Computed values

| Crystal | Space group | Theory | Mean atomic volume [Å³/atom] | lab value |
|---|---|---|---|---|
| Sc₂InN | P6₃/mmc, hexagonal | r2SCAN | 17 | - |
| CaHf3TiSe8 | R-3m | r2SCAN+rVV10 | 25 | - |
| MnSeO₄·5H₂O | P-1, triclinic | r2SCAN+U+rVV10 | 9 | - |
| YPaSe₄ | C2/m, monoclinic | r2SCAN+rVV10 | 30 | - |
| Na₂MgRhF₈ | Cmmm, orthorhombic | r2SCAN | 13 | - |
| CdGaON | Pca21 | r2SCAN | 13 | - |
| ordered Cs₀.₅Na₀.₅AgCl₂ | I222, orthorhombic | r2SCAN+rVV10 | 29 | - |
| CsVO2(NO3)2 | P212121 | r2SCAN | 16 | - |
| Sc₂CrFe₃ | P6₃/mmc, hexagonal | r2SCAN | 15 | - |
| Ba₃Au₂Zn₂As₄ | P-3m1, trigonal | r2SCAN+rVV10 | 26 | - |
| LiCr(CO₃)(SO₄) | P2₁, monoclinic | r2SCAN+U | 14 | - |
| ScAlB₄ | Cmmm, orthorhombic | r2SCAN | 9 | - |
| K₂AmTe₃O₁₂ | R-3m, rhombohedral | r2SCAN | 16 | - |
| Sc5Cu | C2/m | r2SCAN | 22 | - |
| Ca3Hf2ZrAs6 | C2/m | r2SCAN | 23 | - |
| Cu2C3N3H3I2 | Cmc21 | r2SCAN | 16 | volume = 15.79 Å³/atom (150 K, diffraction) |
| Pt₂Cu₅Al | Pbam, orthorhombic | r2SCAN | 13 | - |
| Ba4YFe3O12 | P-1 | r2SCAN+U | 14 | - |
| Na₂Ca₂IrO₆ | C2/m, monoclinic | r2SCAN | 14 | - |
| Y₄C | P-3m1, trigonal | r2SCAN | 28 | - |
| Pr3MoO7 | P212121 | r2SCAN+U | 15 | volume = 14.21 Å³/atom (293 K, diffraction) |
| Ta₂V₃Ge | R-3m, rhombohedral | r2SCAN | 15 | - |
| TiNi₄Si₂ | P4₂/mnm, tetragonal | r2SCAN | 12 | - |
| TaO2Br | Cmcm | r2SCAN+rVV10 | 17 | - |